{"formula": "InGa5As4Sb2", "sg": "Pmm2", "case": "Si substituting for Ga (site 3 of 5), 1 in 10", "xc": "r2SCAN", "lattice constant a [Å]": 4.201, "lattice constant b [Å]": 4.171, "lattice constant c [Å]": 17.65, "mean distance from the doped site to its 4 nearest neighbours [Å]": 2.507, "change in volume per atom [%]": 0.457}
{"formula": "alpha-As2Te3", "sg": "C2/m", "case": "Bi substituting for Te (site 1 of 3), 16.7% Bi", "xc": "rVV10", "lattice constant a [Å]": 14.08, "lattice constant b [Å]": 4.205, "lattice constant c [Å]": 10.25, "mean distance from the doped site to its 3 nearest neighbours [Å]": 2.970, "change in volume per atom [%]": -0.863}
{"formula": "HgSe₂Zn", "sg": "I-42d", "case": "bismuth substituting for mercury (BiHg), 1 in 10", "xc": "r2SCAN", "lattice constant a [Å]": 5.995, "lattice constant c [Å]": 11.76, "mean distance from the doped site to its 4 nearest neighbours [Å]": 2.838, "change in volume per atom [%]": 2.240}
{"formula": "Ag₄Ti", "sg": "C2/m", "xc": "r2SCAN", "lattice constant a [Å]": 9.196, "lattice constant b [Å]": 3.980, "lattice constant c [Å]": 6.500}
{"formula": "Co₄CuNi", "sg": "R3", "case": "aluminum substituting for cobalt (AlCo) (next to 6 Co, 3 Cu and 3 Ni), 1 in 16", "xc": "r2SCAN", "lattice constant a [Å]": 4.292, "lattice constant c [Å]": 12.32, "mean distance from the doped site to its 12 nearest neighbours [Å]": 2.512, "change in volume per atom [%]": 0.937}
{"formula": "Ga4Al2P5As", "sg": "P3m1", "xc": "r2SCAN", "lattice constant a [Å]": 3.872, "lattice constant c [Å]": 19.15}
{"formula": "GaGeMn", "sg": "P4/nmm", "case": "vanadium substituting for manganese, 1 in 8", "xc": "PBEsol", "lattice constant a [Å]": 3.893, "lattice constant c [Å]": 5.815, "mean distance from the doped site to its 12 nearest neighbours [Å]": 2.648, "change in volume per atom [%]": 1.952}
{"formula": "Bi₂O₆Sr", "sg": "P-31m", "case": "magnesium substituting for bismuth (MgBi), 1 in 6", "xc": "HSE06", "lattice constant a [Å]": 5.494, "lattice constant c [Å]": 5.362, "mean distance from the doped site to its 6 nearest neighbours [Å]": 2.016, "change in volume per atom [%]": -2.241}
{"formula": "Cd₅Se₃Te₂", "sg": "Cm", "xc": "r2SCAN", "lattice constant a [Å]": 7.723, "lattice constant b [Å]": 4.458, "lattice constant c [Å]": 18.37}
{"formula": "CaSr₄Zn", "sg": "P4/mmm", "xc": "PBEsol", "lattice constant a [Å]": 3.940, "lattice constant c [Å]": 16.08, "density [g/cm³]": 3.033, "mean distance to the nearest neighbour [Å]": 3.637, "shortest distance between two atoms [Å]": 3.334}
{"formula": "AlCSc₂Y", "sg": "P4/mmm", "case": "lutetium substituting for yttrium (LuY), 1 in 8", "xc": "r2SCAN", "lattice constant a [Å]": 4.539, "lattice constant c [Å]": 4.819, "mean distance from the doped site to its 2 nearest neighbours [Å]": 2.371, "change in volume per atom [%]": -0.501}
{"formula": "Ca₄NPd₂", "sg": "I4/mmm", "xc": "r2SCAN", "lattice constant a [Å]": 4.711, "lattice constant c [Å]": 14.71}
{"formula": "trirutile-type Bi₂MgO₆", "case": "lead substituting for bismuth (PbBi), 12.5% Pb", "xc": "r2SCAN", "lattice constant a [Å]": 4.856, "lattice constant c [Å]": 9.777, "mean distance from the doped site to its 6 nearest neighbours [Å]": 2.160, "change in volume per atom [%]": 0.703}
{"formula": "Pt₂W", "sg": "Immm", "xc": "r2SCAN", "lattice constant a [Å]": 2.776, "lattice constant b [Å]": 3.951, "lattice constant c [Å]": 8.301}
{"formula": "ReSeTe", "case": "sheet", "xc": "HSE06", "lattice constant a [Å]": 6.796, "lattice constant b [Å]": 6.991, "height between the outermost atoms [Å]": 3.743}
{"formula": "La4MnOSe6", "sg": "P63mc", "case": "Sb substituting for Se (5-fold site), 1 in 12", "xc": "PBEsol", "lattice constant a [Å]": 9.649, "lattice constant c [Å]": 7.013, "mean distance from the doped site to its 5 nearest neighbours [Å]": 2.990, "change in volume per atom [%]": 1.173}
{"formula": "CsFeCl4", "sg": "Pnma", "xc": "r2SCAN", "lattice constant a [Å]": 11.79, "lattice constant b [Å]": 7.087, "lattice constant c [Å]": 9.588, "expt.": "a = 11.71, b = 7.145, c = 9.423 Å (diffraction, on the paper's own axes)"}
{"formula": "GeSi11C2", "sg": "Cm", "xc": "r2SCAN", "lattice constant a [Å]": 15.85, "lattice constant b [Å]": 3.629, "lattice constant c [Å]": 8.951}
{"formula": "Al₂AuZr₂", "sg": "C2/m", "case": "silver substituting for gold (AgAu), 1 in 6", "xc": "r2SCAN", "lattice constant a [Å]": 10.32, "lattice constant b [Å]": 4.204, "lattice constant c [Å]": 9.898, "mean distance from the doped site to its 4 nearest neighbours [Å]": 2.553, "change in volume per atom [%]": 0.044}
{"formula": "Ca₃N₃V", "sg": "Cmcm", "case": "lead substituting for vanadium (Pb_V), 1 in 4", "xc": "HSE06", "lattice constant a [Å]": 8.745, "lattice constant b [Å]": 10.35, "lattice constant c [Å]": 5.043, "mean distance from the doped site to its 3 nearest neighbours [Å]": 2.236, "change in volume per atom [%]": 3.280}
{"formula": "Ca4PBr5", "sg": "C2/m", "xc": "HSE06", "lattice constant a [Å]": 18.32, "lattice constant b [Å]": 4.226, "lattice constant c [Å]": 8.339, "density [g/cm³]": 3.137, "mean distance to the nearest neighbour [Å]": 2.899, "β of the conventional cell [°]": 104.3}
{"formula": "H₂O₅SeV", "sg": "P-1", "xc": "rVV10", "lattice constant a [Å]": 5.864, "lattice constant b [Å]": 6.096, "lattice constant c [Å]": 6.373}
{"formula": "CHfN₃Ti₃", "sg": "Amm2", "xc": "r2SCAN", "lattice constant a [Å]": 3.076, "lattice constant b [Å]": 8.674, "lattice constant c [Å]": 6.146}
{"formula": "rutile tin(IV) oxide", "sg": "P4₂/mnm", "case": "ruthenium substituting for tin (RuSn), 1 in 8", "xc": "r2SCAN", "lattice constant a [Å]": 4.727, "lattice constant c [Å]": 3.199, "mean distance from the doped site to its 6 nearest neighbours [Å]": 2.007, "change in volume per atom [%]": -1.400}